We ran HSE06 on BaLa2Sc2O7 in P42/mnm and found that its calculated direct band gap is 5.37 eV and its calculated band-gap energy (incl. SOC) is 5.31 eV.
When the strontium europium bismuth oxide Sr2EuBiO6 in R-3 is calculated with r2SCAN, the calculated direct band gap is 0.49 eV and the calculated band-gap energy (incl. SOC) is 0.39 eV.
When the manganese gallium sulfide MnGa2S4 in I-4 is calculated with GW (G0W0@r2SCAN), the calculated direct band gap is 3.99 eV, the calculated band-gap energy (incl. SOC) is 3.98 eV, the Z factor at the valence band edge is 0.75 and the quasiparticle weight at the conduction band minimum is 0.75. Measurements on it find a band gap of 3.47 eV (single crystal, in the basal plane, spectroscopic ellipsometry).
We ran HSE06 on Tl2TiI4Br2 in C2/m and found that its calculated direct band gap is 1.73 eV, its calculated band-gap energy (incl. SOC) is 1.62 eV and its calculated smallest direct gap including spin–orbit coupling (SOC) is 1.64 eV.
We ran r2SCAN on CaSb2H2F14 in P21/c and found that its calculated direct band gap is 6.05 eV and its calculated band-gap energy (incl. SOC) is 6.04 eV.
When Ca4 O19 Sb6 in I23 is calculated with r2SCAN, the calculated direct band gap is 3.12 eV and the calculated band-gap energy (incl. SOC) is 3.13 eV.
When the calcium vanadium oxide Ca2V2O7 in P-1 is calculated with GW (G0W0@r2SCAN), the calculated direct band gap is 5.20 eV, the Z factor at the valence band edge is 0.74 and the quasiparticle weight at the conduction band minimum is 0.73. When it is measured, the band gap is 2.67 eV (powder, UV-visible absorption edge).
When Gd1 Li1 O1 S1 in P4/nmm is calculated with HSE06, the calculated direct band gap is 4.04 eV.